Computed values

[DFT-r2SCAN] SrCaAu2Si2 (P-6m2): calculated Eg = 0.0 eV
[DFT-HSE06] alpha-cesium antimony chloride (#164): calculated Eg = 2.9 eV [measured: optical gap 3.09 eV (powder)]
[DD-RSH-CAM with spin-orbit coupling] wurtzite zinc sulfide (#186): calculated Eg = 4.1 eV [measured: band gap 3.91 eV (2H, 2 K, gap at Gamma)]
[DFT-HSE06] CsCuHfSe3 (#63): calculated Eg = 1.1 eV [measured: band gap 1.2 eV (powder, diffuse reflectance)]
[DFT-r2SCAN] TaVO5 (#85): calculated Eg = 2.3 eV
[r2SCAN+U] AgCdCrF5 (#47): calculated Eg = 1.7 eV
[DFT-r2SCAN] Ba2RuO3(BO3) (#100): calculated Eg = 0.5 eV
[DFT-r2SCAN] LiAgCuO2 (C2/m): calculated Eg = 1.1 eV
[DFT-r2SCAN] TiNbAlB6 (#187): calculated Eg = 0.0 eV
[DFT-PBE] Ge2AsS2 (#160): calculated Eg = 0.1 eV
[DFT-HSE06] InAsF6 (R-3m): calculated Eg = 5.2 eV
[DFT-PBE] Ti3Co5Ga3 (#156): calculated Eg = 0.0 eV
[r2SCAN+rVV10] Tl2SnCl6 (thallium hexachlorostannate) (#225): calculated Eg = 2.8 eV
[DFT-HSE06] BaPbTi2O6 (#99): calculated Eg = 2.8 eV
[DFT-HSE06] Sb2O3 (antimony trioxide) (#45): calculated Eg = 3.1 eV [measured: Sb2O3 (phase not stated): band gap 4.2 eV]
[DFT-PBE] Sc2Pt2In (#127): calculated Eg = 0.0 eV
[DFT-HSE06] La2CeO5 (#62): calculated Eg = 3.6 eV
[r2SCAN+U] LiMn2CrO4 (Imma): calculated Eg = 0.8 eV
[DFT-HSE06] WO3 (tungsten trioxide) (#62): calculated Eg = 2.6 eV [measured: WO3 (P21/c): band gap 2.8 eV (approximate)]
[GW (G0W0 from r2SCAN)] LiSbS2 (#166): calculated Eg = 1.6 eV
[DFT-HSE06] PbAs2O6 (P-31m): calculated Eg = 3.9 eV
[DFT-HSE06] Pb3PO2F7 (#6): calculated Eg = 5.8 eV
[r2SCAN+rVV10] In(OH)F2 (Cc): calculated Eg = 3.6 eV
[DD-r2SCANH with spin-orbit coupling] K2Sr(O2)2 (#122): calculated Eg = 6.4 eV